Computed values

Compound  Symmetry  System  Method  Average volume per atom [Å³/atom]  experiment
Li3NbS4  P-43m  -  DFT-PBEsol  27.1  -
Ga4SeS3  P3m1  -  PET-OMat-S+D3(BJ) (machine-learned potential)  22.2  -
ordered Si₀.₅Ge₀.₅  P3̄m1  -  DFT-PBEsol  21.2  -
ordered In₀.₂₅Ga₀.₂₅Al₀.₅N  P4̄2m  +1.5% biaxial strain in the (100) plane  MACE-MPA-0 (machine-learned potential)  12.2  -
Ni₂ErB₂  C2/c  -  DFT-PBE  11.9  -
ordered Hg₀.₅Zn₀.₅S  R3m  -  PET-OMat-S (machine-learned potential)  23.4  -
lithium calcium germanate  I4̄2m  -1% biaxial strain in the (001) plane  r2SCAN+rVV10  10.7  unstrained Li2CaGeO4 (I-42m): volume 10.89 Å³/atom (diffraction)
WMoCdBaO₈  I4̄  -  DFT-PBEsol  14.3  -
wurtzite indium nitride  P6₃mc  -3.6% biaxial strain in the (11-20) plane  DFT-PBE  15.7  unstrained InN (P63mc): volume 15.39 Å³/atom (diffraction)
ordered Hf₀.₅Ti₀.₅Cl₃  P312  at 3 GPa  PBE+D3(BJ)  21.3  -
alpha-cobalt  P6₃/mmc  -2% biaxial strain in the (0001) plane  DFT-PBEsol  10.0  unstrained Co (P63/mmc): volume 11.07 Å³/atom (diffraction)
ordered Hf₀.₂₅Zr₀.₅Ti₀.₂₅O₂  I4̄2m  -  DFT-r2SCAN  11.0  -
Pb3Hf2SnO9  P4/mmm  -  SevenNet-l3i5 (machine-learned potential)  14.2  -
V₄HCl  P1̄  -  DFT-PBE  12.1  -
Bi₂Cu₃Ag₃  Pmm2  -  DFT-PBE  19.2  -
Ti2W3  Fmmm  -0.75% biaxial strain in the (010) plane  DFT-PBE  16.0  -
Hg₂Na₂CTe  P6̄m2  -  DFT (LDA)  22.7  -
GeC  P-6m2  -  GFN1-xTB (tight binding)  11.3  -
magnesium titanate  P4mm  at 5 GPa  DFT (LDA)  11.1  MgTiO3 (R-3) at ambient pressure: volume 10.26 Å³/atom (diffraction)
CuCaOS  Pmmm  at 4.5 GPa  CHGNet 0.3.0 (machine-learned potential)  15.4  -
cesium silver antimony chloride double perovskite  Fm3̄m  -  PBEsol+D3(BJ)  28.4  volume 30.32 Å³/atom (213 K, diffraction)
ordered PbTi₀.₅Zr₀.₅O₃  P4/mmm  -  DFT-PBE  13.6  -
Ti₂NbHfO₈  Pmmm  +2% biaxial strain in the (001) plane  DFT-r2SCAN  11.6  -
high quartz (silica)  -  -  Tersoff (force field)  14.3  volume 13.23 Å³/atom (diffraction)